Simulation summary

When FeLiP [P4/nmm] (+4.5% uniaxial strain along [110]) is calculated with GGA-PBEsol, the mean atomic volume is 13 Å3/atom. We ran GGA-PBEsol on WZrN2 [P4/mmm] and found that its density of states within about 0.2 eV of the Fermi energy is 0.504 states/eV per atom and its mean Fermi speed is 6.255 10⁵ m/s. When ordered Hf0.4Zr0.6O2 [R-3m] is calculated with RPBE, the calculated smallest direct gap is 3.645 eV. We ran GGA-PBE on Al2Ga2PN3 [Amm2] (Amm2 order) and found that its crystal density is 4.135 g/cc, its mean nearest-neighbour distance is 2.002 Å, its lattice parameter a is 3.342 Å, its b lattice parameter is 6.814 Å and its unit-cell edge length c is 9.395 Å. We ran GGA-PBEsol on a sheet of SnTe (-0.75% uniaxial strain in its plane, at right angles to a shortest lattice vector) (remark: doubtful: the k-points may have missed a band edge, or a crossing of bands) and found that its ionization potential is 4.0 eV. We ran GGA-PBE on a sheet of WSe2 and found that its min. optical phonon freq. at Γ (imag. as negative) is 168.7 cm⁻¹. We ran GLLB-SC on ordered Mg0.5Cd0.5Te [R3m] (+0.75% biaxial strain in the (0001) plane) and found that its hole conductivity effective mass (directional harmonic mean) is 0.314 m_e. When a sheet of NbNaCl6 is calculated with GGA-PBEsol, the calculated bandgap energy is 2.3 eV. We ran SevenNet-l3i5 (machine-learned potential) on Sn2ZrMg3O9 [P-3m1] and found that its min. optical phonon freq. at Γ (imag. as negative) is -240.9 cm⁻¹. When AlTi3C [Pm-3m] (at 2 GPa) is calculated with GGA-PBE, the mean atomic volume is 14 Å3/atom. We ran r²SCAN+rVV10 on H2CoO2 [P-3m1] (+1.6% biaxial strain in the (0001) plane) and found that its lattice strain Δd/d0 of the (0001) planes is -1.343 %. We ran MEAM (force field) on Co11Ti5 [P4mm] and found that its mean atomic volume is 12 Å3/atom. We ran GGA-PBE on In6GaSb7 [R3m] (+0.8% biaxial strain in the (0001) plane) and found that its lattice parameter a is 4.689 Å, its unit-cell edge length c is 79.41 Å, its crystal density is 5.307 g/cc, its mean nearest-neighbour distance is 2.843 Å, its shortest bond length from Ga to its first coordination sphere is 2.704 Å and its longest Ga bond length in the first coordination shell is 2.816 Å. When Ge4ScBi3Te10 [Pm] (+0.75% biaxial strain in the (001) plane) is calculated with GGA-PBEsol, the direction-averaged in-plane stress σip (positive for tension) is 0.772 GPa. When Sn2ScKO6 [Amm2] (at 10 GPa) is calculated with GGA-PBE, the electron effective mass m* is 0.25 m_e. Measurements on unstrained SnZnCu2Se4 (I-42m) find a volume of 22.93 Å³/atom (diffraction). We ran GGA-PBEsol on stannite SnZnCu2Se4 (+1.5% biaxial strain in the (100) plane) and found that its mean atomic volume is 23 Å3/atom.